Computed values

DFT (PBE) gives trigonal Fe2NaO3 in P-3m1 (uniaxially strained by -0.75% along [1-100]) (remark: not the ground state) a mean transverse normal strain of 0.227 %.

DFT (PBEsol) predicts that PdCo7Si4 in Pmm2 has a D_calc of 8.008 g/cm³, an average distance from each atom to its closest neighbor of 2.297 Å, an a of 3.644 Å, a cell length b of 4.810 Å, a lattice parameter c of 7.469 Å and a ⟨d⟩ from the Pd site to its 11 NNs of 2.566 Å.

DFT (r2SCAN) predicts that WMoN2 in Pmm2 (+2% uniaxial strain along [100], other dimensions held) has an average electron speed at the Fermi level of 5.253 10⁵ m/s, an E_strained − E_unstrained of 7.821 meV atom⁻¹ and a uniaxial stress (tension positive) of 12.35 GPa.

MACE-MPA-0 (machine-learned potential) predicts that orthorhombic Sn2Hg2Mn in Fmmm has a formation energy per atom of 0.08 eV/atom.

HSE06@PBE predicts that BaCa3Al2Nb2O12 in I4mm has a calculated VBM–CBM gap of 2.98 eV.

In experiments on CdTe (F-43m), the highest zone-centre phonon is 141 cm⁻¹ (Raman scattering). DFT (PBEsol) gives wurtzite CdTe in P63mc (remark: without LO-TO splitting) a highest-frequency Γ mode without LO–TO splitting of 144 1/cm.

When Li (R-3m) is measured, the volume is 21.06 Å³/atom (20 K, diffraction). MEAM (force field) predicts that 9R Li has a V/N of 21.3 A^3/atom.

DFT (PBE) gives orthorhombic ordered In0.5Ga0.5P0.25Sb0.75 in Amm2 (+0.8% isotropic strain within the (001) plane) a V/N of 31.3 A^3/atom.

Measurements on MgCO3 (R-3c) find a volume of 9.29 Å³/atom (diffraction). PBEsol+D3 gives magnesite (MgCO3) a V/N of 9.2 A^3/atom.

DFT (r2SCAN) gives monoclinic Al3InSc2N6 in Cm an a of 10.11 Å, a cell length b of 3.047 Å, a lattice parameter c of 8.762 Å, a D_calc of 5.030 g/cm³, an average distance from each atom to its closest neighbor of 2.072 Å and a β (conventional cell) of 115.2 °.

SCAN predicts that CoNi5O6 in P-3m1 (+2.4% biaxial strain in the (0001) plane) has a magnetic moment per atom of 0.08 μB/atom.

non-SCC DFTB+LJ (tight binding) predicts that h-BN in P63/mmc (uniaxially strained by -0.75% along [0001]) (remark: doubtful) has a directional harmonic mean hole mass ⟨1/mh*⟩⁻¹ of 0.948 m_0.

DFT (PBEsol) gives orthorhombic ordered AlP0.25Sb0.5As0.25 in Pmm2 (under an applied pressure of 8 GPa) a V/N of 22.9 A^3/atom.

DFT (PBEsol) gives a 2D slab of VAsBr (remark: doubtful) a WF of 4.08 eV.

In the lab, unstrained AlAs (zincblende, F-43m) shows a = 5.66 Å (291 K) and a density of 3.74 g/cm³ (300 K). DFT (PBEsol) gives AlAs (uniaxially strained by +1.5% along [111]) an a of 5.698 Å, a D_calc of 3.659 g/cm³, an average distance from each atom to its closest neighbor of 2.463 Å, a minimum distance from As to its nearest neighbors of 2.463 Å, a longest center-to-vertex distance in the As coordination polyhedron of 2.480 Å and a mean transverse normal strain of -0.309 %.

PET-OMat-S (machine-learned potential) gives Cd7ZnS4Te4 in R3m (+3% uniaxial strain along [0001]) a V/N of 30.6 A^3/atom.

Measurements on HfFeGe (P-62m) find a = 6.558, c = 3.721 Å (ZrNiAl type, X-ray diffraction). DFT (PBE) predicts that HfFeGe in P-62m has a D_calc of 11.06 g/cm³, an average distance from each atom to its closest neighbor of 2.554 Å, an a of 6.682 Å, a lattice parameter c of 3.576 Å and a ⟨d⟩ from the Hf site to its 15 NNs of 3.018 Å.

r2SCAN+D3(BJ) gives orthorhombic MoW2NbSe8 in Pmm2 (+1.5% isotropic strain within the (010) plane) a longest center-to-vertex distance in the W coordination polyhedron of 2.552 Å and an out-of-plane strain normal to (010) of -0.616 %.

DFT (PBE) predicts that tetragonal VScCa2O6 in I4/m (+1% isotropic strain within the (001) plane) has a calculated Eg^dir of 1.539 eV.

DFT (PBE) predicts that tetragonal AlLaCaO4 in I4mm has a calculated Eg^dir of 3.474 eV.

Experiment gives MgSiP2 (I-42d) a band gap of 2.34 eV (chalcopyrite, UV-vis-NIR transmittance). PBE0@PBE gives chalcopyrite MgSiP2 a calculated Eg^dir of 2.551 eV.

Experiment gives CdSe (P63mc) a volume of 28.05 Å³/atom (diffraction). PET-OMat-S (machine-learned potential) predicts that NaCl-type CdSe has a V/N of 23.7 A^3/atom.

r2SCAN+rVV10 predicts that orthorhombic ordered Sr0.5Ca0.5ZrO3 in Cmmm (remark: without LO-TO splitting) has a highest-frequency Γ mode without LO–TO splitting of 775 1/cm.

DFT (PBEsol) gives monoclinic YLaNa2O4 in C2/m a calculated Eg^dir of 4.045 eV.

DFT (PBE) predicts that trigonal TiZrHfSe6 in P3m1 has a V/N of 21.6 A^3/atom.

PET-OMat-S (machine-learned potential) predicts that hexagonal Cu6PtRh in P-6m2 (remark: without LO-TO splitting) has a highest-frequency Γ mode without LO–TO splitting of 240 1/cm.

DFT (PBEsol) predicts that orthorhombic BIn3As4 in Amm2 has a formation energy per atom of 0.07 eV/atom.

hybrid DFT (HSE06) gives cubic ordered Ba0.5Sr0.5Hf0.5Ti0.5O3 in F-43m a calculated VBM–CBM gap of 3.97 eV.

DFT (PBEsol) predicts that monoclinic YScSi2O7 in C2 (lattice fixed to that of ScInSi2O7) (remark: doubtful) has a directional harmonic mean hole mass ⟨1/mh*⟩⁻¹ of 2.908 m_0.

DFT (PBEsol) gives cubic NbLaO3 in Pm-3m a lowest Γ-point phonon frequency excluding acoustic modes (imaginary reported as negative) of 32.32 1/cm.

DFT-LDA predicts that theta-Al2O3 (strained +4.5% in shear between [010] and [100]) has an E_strained − E_unstrained of 7.145 meV atom⁻¹ and a τ of 5.486 GPa.

Measurements on ScNbO4 (monoclinic wolframite-type, P2/c) at ambient pressure find a band gap of 4.8 eV (powder, UV-vis diffuse reflectance). DFT (PBE) predicts that ScNbO4 in P-4m2 (at 15 GPa) has a calculated VBM–CBM gap of 1.87 eV.